At the PBEsol level, Mo1 N2 Ti1 (space group #194) (under biaxial strain of -2% in the (0001) plane) shows a density of states within about 0.2 eV of the Fermi level of 0.329 states/eV per atom.
At the PET-OMAD-S (machine-learned potential) level, Nb1 Si4 Ti2 V1 (space group #47) (remark: without LO-TO splitting) shows a highest zone-center phonon of 409 cm-1.
According to PBE+D3(BJ), S8 Ta3 W1 (space group #44) (under biaxial strain of -2.4% in the (010) plane) has a longest distance from S to its first shell of neighbours of 2.445 Å and a strain normal to the (010) plane of 0.624 %.
At the r²SCAN+rVV10 level, Mo2SSe3 (space group P-3m1) (remark: doubtful: it includes the strain energy of another functional's geometry) shows a formation energy of -0.81 eV/atom.
According to PBE+D3(BJ), Mo1 S1 Se1 (space group #164) has an elastic constant C33 of 65.72 GPa, an elastic constant C44 of 20.98 GPa and a Poisson's ratio (Hill average) of 0.207.
At the LDA level, beta-quartz SiO₂ (remark: doubtful: it includes the strain energy of another functional's geometry) shows an energy relative to the C2/c structure of 47.86 meV/atom.
According to PBEsol, Co5 Fe2 Ni1 (space group #123) (-2% strain applied along the [001] axis) has a mean transverse strain of 0.745 %.
At the CHGNet 0.3.0+D3(BJ) (machine-learned potential) level, Cd1 Ga2 O6 Sn1 (space group #164) (under biaxial strain of -2% in the (0001) plane) shows an energy relative to the unstrained cell of 6.437 meV/atom and a mean in-plane stress, positive in tension of -4.071 GPa.
At the LDA level, tetragonal PbTiO₃ (space group #99) shows a volume of 12.0 Å³/atom. As measured, it has a volume of 12.62 Å³/atom (298 K, diffraction).
At the PET-OMat-S (machine-learned potential) level, AgIn (space group P4/mmm) (-0.5% biaxial strain in the (100) plane) shows an energy relative to the unstrained cell of 0.039 meV/atom and a mean in-plane stress, positive in tension of -0.069 GPa.
At the PBE level, Nb3 Ni13 V2 (space group #65) shows a formation energy of -0.22 eV/atom.
According to r²SCAN, Tl1 Zr3 (space group #223) has a density of states within about 0.2 eV of the Fermi level of 0.911 states/eV per atom.
At the PBE level, O4 Sn1 Ti1 (space group #30) shows a theoretical band gap of 2.83 eV.
At the PBEsol level, O8 Ti3 V1 (space group #65) (under biaxial strain of -1.2% in the (100) plane) (remark: doubtful: the average over energy may be far from the value at the Fermi level itself, and can even change the other way) shows a density of states within about 0.4 eV of the Fermi level of 0.289 states/eV per atom and a spin polarisation near the Fermi level of 81.86 %.
According to PBE, Cu1 W1 (space group #221) has a density of states within about 0.2 eV of the Fermi level of 1.097 states/eV per atom and a mean Fermi velocity of 3.882 10⁵ m/s.
At the PBEsol level, Al3 C6 Hf4 (space group #194) shows a density of 9.384 g/cm³, a mean distance to the nearest neighbour of 2.142 Å, a lattice constant a of 3.300 Å, a lattice constant c of 32.53 Å and a mean distance from the Hf site to its 6 nearest neighbours of 2.337 Å.
At the PET-OMAD-S (machine-learned potential) level, ordered Zr₀.₅Ti₀.₅Ir₂ (space group #216) shows an elastic constant C11 of 378.1 GPa, an elastic constant C12 of 205.3 GPa and an elastic constant C44 of -1.76 GPa.
According to PET-OMat-S (machine-learned potential), Cr1 Lu1 O3 (space group #62) (under biaxial strain of +1% in the (001) plane) (remark: not the ground state) has a volume of 11.1 Å³/atom.
According to PBEsol, I1 Se8 Ta2 (space group #97) (under biaxial strain of +0.8% in the (001) plane) has an energy relative to the unstrained cell of 0.592 meV/atom and a mean in-plane stress, positive in tension of 0.434 GPa.
At the PBE level, In1 Mn1 Ni1 Sn1 (space group #216) shows a density of states within about 0.2 eV of the Fermi level of 0.467 states/eV per atom, a mean Fermi velocity of 4.623 10⁵ m/s, a spin polarisation near the Fermi level of 15.06 % and a largest spin moment on one atom of 3.576 μB.
At the revPBE level, RuB2 (space group Pmmn) (-0.8% uniaxial strain along [100]) shows a density of states within about 0.2 eV of the Fermi level of 0.202 states/eV per atom.
At the PBEsol level, Co1 Hf1 Ni1 Si2 (space group #119) shows a volume of 13.1 Å³/atom.
At the PBE level, HfW2NbO8 (space group P2/m) (remark: doubtful: it includes the strain energy of another functional's geometry) shows a formation energy of -2.29 eV/atom.
According to EAM (force field), Co1 Fe2 Pt1 (space group #47) has a shear modulus (Hill average) of 40.33 GPa, a Young's modulus (Hill average) of 112.1 GPa, a Poisson's ratio (Hill average) of 0.390, a longitudinal speed of sound in a polycrystal of 4.192 km/s, a transverse speed of sound in a polycrystal of 1.781 km/s and an elastic Debye temperature of 262.2 K.